Q: What does DD-RSH-CAM give for rock salt OZn (Fm-3m) (+1.5% uniaxial strain along [001])?
A: The calculated smallest direct gap is 4.511 eV.
Experimentally, unstrained OZn (P63mc) has a band gap of 3.2 eV (300 K).

Task: estimate the MVS result for trigonal Al5InN6 (P31m) (on the lattice of GaAl5N6).
Answer: calculated smallest direct gap 4.334 eV

Task: estimate the PBE0-1/3 result for orthorhombic Ag2CdS4Si (Pmn21).
Answer: calculated smallest direct gap 3.567 eV
Measurements on it find a band gap of 2.56 eV (powder, diffuse reflectance).

Task: estimate the mBJ result for ferroelectric LiNbO3 (R3c) (at 3 GPa).
Answer: calculated smallest direct gap 4.343 eV
When LiNbO3 (R3c) at ambient pressure is measured, the smallest direct gap is 3.9 eV (single crystal, 298 K, direct transition).

Q: What does r2SCAN give for tetragonal InO4P (I41/amd)?
A: The calculated smallest direct gap is 3.963 eV.

Q: What does HSE06 give for tetragonal HgNa2S4Si (I-42m) (-4.5% uniaxial strain along [110], other dimensions held)?
A: The calculated smallest direct gap is 2.846 eV, the energy relative to the unstrained cell is 12.66 meV/atom and the uniaxial stress, positive in tension is -3.784 GPa.

Q: What does DD-r2SCANH give for rhombohedral AgCa2IO6 (R3) (+4.5% uniaxial strain along [1-100])?
A: The calculated smallest direct gap is 4.060 eV.

Task: estimate the HSEsol result for tetragonal Cd3Se4Sn (I-42m) (+1% uniaxial strain along [100]).
Answer: calculated smallest direct gap 2.057 eV, energy relative to the unstrained cell 0.173 meV/atom and uniaxial stress, positive in tension 0.187 GPa